Computed values

When ScAuAg2 in P4mm is calculated with r2SCAN meta-GGA, the mean atomic volume is 18.4 Å3/atom.

When tetragonal W3Fe5 in No. 123 (at 4.5 GPa) is calculated with r2SCAN meta-GGA, the lattice constant a is 2.974 Å, the lattice parameter c is 11.63 Å, the mass density is 13.41 g/cm³, the mean NN distance is 2.532 Å, the shortest W–neighbor distance in the first coordination shell is 2.574 Å and the longest W bond length in the first coordination shell is 3.029 Å.

When triclinic ordered CaAs0.25P2.75 in No. 1 is calculated with DSH, the calculated smallest direct gap is 2.126 eV.

We ran DFT (PBEsol) on monoclinic MgLa2TiO6 in No. 12 and found that its mean atomic volume is 12.0 Å3/atom. In experiments on MgLa2TiO6 (P21/c), the volume is 12.10 Å³/atom (diffraction).

We ran HSE06 hybrid DFT on Cu2Al3 in P-3m1 (+2% uniaxial strain along [11-20]) and found that its calculated electronic band gap is 0.00 eV.

When 4H-SiC (+0.8% uniaxial strain along [11-20]) is calculated with GFN1-xTB (tight binding), the mean atomic volume is 11.3 Å3/atom. Measurements on unstrained SiC (R3m) find a volume of 10.33 Å³/atom (diffraction).

When hexagonal Cu3As in No. 182 is calculated with SG4, the calculated electronic band gap is 0.00 eV.

We ran HSE06+D3(BJ) on monoclinic InPS3 in No. 12 and found that its mean atomic volume is 20.4 Å3/atom.

When tetragonal Ca2HgP2 in No. 139 is calculated with HSE06 hybrid DFT, the calculated electronic band gap is 0.68 eV.

When tetragonal La2O2ClI in No. 99 is calculated with MACE-MPA-0 (machine-learned potential), the mean atomic volume is 22.9 Å3/atom.

When tetragonal BaCa4Cd in No. 123 (+3% biaxial strain in the (001) plane) is calculated with HSEsol, the lowest optical-branch frequency at the BZ center (negative for an imaginary mode) is 40.53 cm⁻¹.

When rhombohedral NbAgCo3Ni in No. 160 (+1.5% biaxial strain in the (0001) plane) is calculated with CHGNet 0.3.0 (machine-learned potential), the elastic strain energy is 4.386 meV/atom and the average of the two in-plane principal stresses (tension taken as positive) is 3.277 GPa.

We ran DFT-LDA on tetragonal LiBaOH in No. 129 and found that its θD from elastic constants is 389.3 K.

We ran vdW-DF3-opt1 on MgTe in Fm-3m and found that its mean atomic volume is 25.8 Å3/atom. In the lab, MgTe (P63mc) shows a volume of 32.42 Å³/atom (diffraction).

When rhombohedral InGa4Al3Sb8 in No. 160 is calculated with r²SCANh+SOC, the calculated electronic band gap is 0.60 eV.

We ran HSE12 on orthorhombic Ba2PbO4 in No. 55 and found that its lowest optical-branch frequency at the BZ center (negative for an imaginary mode) is 57.05 cm⁻¹.

We ran HISS on monoclinic In2Ga2STe2Se in No. 6 and found that its calculated electronic band gap is 1.41 eV.

When MgHgTe2 in P-4m2 (-0.5% biaxial strain in the (001) plane) is calculated with BLYP, the elastic strain energy is 0.223 meV/atom and the average of the two in-plane principal stresses (tension taken as positive) is -0.206 GPa.

When rhombohedral Cd3ZnSeTe3 in No. 160 is calculated with PET-OMAD-S (machine-learned potential), the E_form is -0.42 eV/atom.

When tetragonal RhCu2Ga in No. 123 is calculated with DFT (PBEsol), the lowest optical-branch frequency at the BZ center (negative for an imaginary mode) is 144.2 cm⁻¹, the e-ph resistivity at room temperature (I ∥ ab) is 8.650 μΩ·cm, the phonon-limited resistivity along the c axis at room temperature is 17.95 μΩ·cm, the e-ph coupling constant is 0.213 and the electron MFP at room temperature is 15.98 nm.

We ran MS0 on post-perovskite MgSiO3 and found that its mean atomic volume is 8.1 Å3/atom. When MgSiO3 (Pbca) is measured, the volume is 10.42 Å³/atom (diffraction).

We ran r2SCAN meta-GGA on trigonal ordered Mg0.125Zn0.875O in No. 156 (+3% biaxial strain in the (0001) plane, other dimensions held) and found that its calculated electronic band gap is 1.46 eV.

We ran DFT (PBEsol) on tetragonal HfOTe in No. 129 and found that its calculated electronic band gap is 0.77 eV.

We ran r2SCAN meta-GGA on ZrSi2 in Cmcm and found that its mean atomic volume is 16.8 Å3/atom. Measurements on it find a volume of 16.79 Å³/atom (diffraction).